At the PET-MAD-S 1.6 (machine-learned potential) level, tetragonal Ag1 La1 Mg1 Sn2 (space group I4̄m2) shows a bulk modulus of 63 GPa.

According to HSE, tetragonal Al5 Co2 Ti1 (space group I4/mmm) has a bulk modulus of 142 GPa.

At the r²SCAN level, orthorhombic C2 Mo3 (space group Cmcm) (at the lattice parameters of Fe₃C₂) shows a bulk modulus of 901 GPa.

According to GGA-PBEsol, trigonal Li2 S1 Sn1 Te2 (space group P3m1) has a bulk modulus of 31 GPa.

According to PET-OMAD-S (machine-learned potential), monoclinic Cu2 S1 Se3 Si1 Zn1 (space group Cc) has a bulk modulus of 74 GPa.

According to GGA-PBEsol, InGaAl5As7 (space group R3m) has a bulk modulus of 69 GPa.

At the rVV10 level, rhombohedral S2 Sc4 Se1 (space group R3̄m) shows a bulk modulus of 81 GPa.

At the GGA-PBEsol level, Rb2Li2ZrTe4 (space group C222) shows a bulk modulus of 14 GPa.

At the GGA-PBEsol level, NbN (space group Fm-3m) (on the lattice of HfN) shows a bulk modulus of 237 GPa. Experiment gives unstrained NbN (Fm-3m) a bulk modulus of 292 GPa (single crystal, from measured single-crystal elastic constants).

At the PET-OMAD-S (machine-learned potential) level, trigonal ordered Cd₃BeSe₂.₅Te₁.₅ (space group P3m1) shows a bulk modulus of 49 GPa.

According to optB88-vdW, tetragonal Pb1 Sr1 Te2 (space group P4/mmm) (at the lattice parameters of CaPbTe₂) has a bulk modulus of 51 GPa.

According to HSE, trigonal Ge1 Ir3 Mn2 (space group P3̄m1) (under an applied pressure of 6 GPa) has a bulk modulus of 253 GPa.